Calculated properties

r²SCAN, quasi-harmonic to first order run on NbNiB2 [Pnma] finished: average linear CTE at room temperature (r2SCAN) = 6.5 10⁻⁶/K, average linear thermal expansion coefficient from 300 to 1000 K calculated with r2SCAN = 8.0 10⁻⁶/K, mode-averaged Grüneisen parameter at room temperature calculated with the r²SCAN functional = 1.71, r2SCAN thermal pressure coefficient at room temperature = 5.41 MPa/K
r2SCAN meta-GGA run on BeB2Se4 [I-42m] finished: net magnetization = 0.00 μB/atom
HSE06+D3 run on Cl4 Zr1 [P2/c] finished: computed min. direct gap = 4.88 eV, ρ = 2.88 g cm⁻³, decomposition energy (negative if stable) = -406 meV atom⁻¹; vs lab value: density = 2.8 g/cm³ (298 K)
r2SCAN meta-GGA run on NdAgTi2O6 [R32] finished: ρ = 6.41 g cm⁻³, decomposition energy (negative if stable) = 57 meV atom⁻¹
r²SCAN+rVV10 run on Al2 Mg1 S4 [R3̄m] finished: E_f = -1.38 eV atom⁻¹
r²SCAN+rVV10 run on Ba1 O6 Sb2 [P3̄1m] finished: cell volume per atom = 15.6 Å³/atom; vs lab value: volume = 15.59 Å³/atom (294 K, diffraction)
r2SCAN meta-GGA run on B2 C2 Tb1 [P4/mbm] finished: ρ = 6.62 g cm⁻³, decomposition energy (negative if stable) = -53 meV atom⁻¹, density of states at the Fermi energy = 0.18 per eV per atom
isotropic Eliashberg theory in r²SCAN run on H3 Ru1 Y1 [Cmcm] finished: T_c (isotropic Migdal–Eliashberg) = 2.2 K